How well do first-principles methods describe H4NF (P63mc)?

Lattice constant a: calculated: PBE 4.445 Å; HSE06 4.418 Å; LDA 4.341 Å; r2SCAN 4.414 Å; PBEsol 4.399 Å | experiment: 4.436 Å (diffraction); 4.44 Å (hP4); 4.439 Å (wurtzite, X-ray diffraction); 4.441 Å (wurtzite (B4))
Highest zone-center phonon (calculated without LO-TO splitting): calculated: PBE 3084 cm⁻¹; PBEsol 3055 cm⁻¹; LDA 3058 cm⁻¹; r2SCAN 3189 cm⁻¹ | experiment: 2876 cm⁻¹ (powder, Raman spectroscopy)
Lattice constant c: calculated: r2SCAN 7.13 Å; PBE 7.214 Å; PBEsol 7.146 Å; LDA 7.038 Å; HSE06 7.168 Å | experiment: 7.165 Å (wurtzite, 298 K); 7.158 Å (diffraction); 7.17 Å (hexagonal, ice Ih-type, 300 K); 7.173 Å (wurtzite (B4))